Computed values

According to r2SCAN+rVV10, Si$_{2}$O$_{3}$S (P2$_{1}$, no. 4) has an atomic volume of 16 Å3/atom.
According to r2SCAN+rVV10, Ni$_{2}$TeS$_{2}$ (P1, no. 1) has an atomic volume of 18 Å3/atom.
At the r2SCAN level, Ga$_{3}$C (P6/mmm, no. 191) shows an atomic volume of 16 Å3/atom.
According to r2SCAN+rVV10, Sc$_{2}$Ge$_{2}$Te$_{5}$ (P2$_{1}$/m, no. 11) has an atomic volume of 29 Å3/atom.
According to r2SCAN, Ti$_{2}$NbAl$_{2}$ (C2/m, no. 12) has an atomic volume of 17 Å3/atom.
According to r2SCAN, Ti$_{2}$VMn$_{2}$C$_{2}$ (I4/mmm, no. 139) has an atomic volume of 12 Å3/atom.
According to r2SCAN, Ir$_{2}$SiO$_{6}$ (P4$_{2}$/mnm, no. 136) has an atomic volume of 10 Å3/atom.
According to r2SCAN, Ta2NiH3 (Fd-3m) has an atomic volume of 9 Å3/atom.
According to r2SCAN+rVV10, Y$_{2}$C$_{3}$Sb (P$\bar{1}$, no. 2) has an atomic volume of 18 Å3/atom.
According to r2SCAN, Rb2GeF6 (Immm) has an atomic volume of 18 Å3/atom. Experimentally, Rb2GeF6 (P63mc) has a volume of 16.35 Å³/atom (diffraction).
At the r2SCAN+U level, AlMo$_{7}$O$_{12}$ (R$\bar{3}$, no. 148) shows an atomic volume of 12 Å3/atom.
At the r2SCAN level, Y6O8(O2) (C2/m) shows an atomic volume of 13 Å3/atom.
According to r2SCAN, MnGeSi$_{2}$N$_{5}$ (P$\bar{1}$, no. 2) has an atomic volume of 11 Å3/atom.
According to r2SCAN, Co$_{2}$IrSn (I4/mmm, no. 139) has an atomic volume of 14 Å3/atom.
According to r2SCANh, HgTa$_{4}$O$_{11}$ (C2/c, no. 15) has an atomic volume of 12 Å3/atom.
According to HSE06, K$_{3}$Ti$_{3}$N$_{5}$ (Cmc2$_{1}$, no. 36) has an atomic volume of 16 Å3/atom.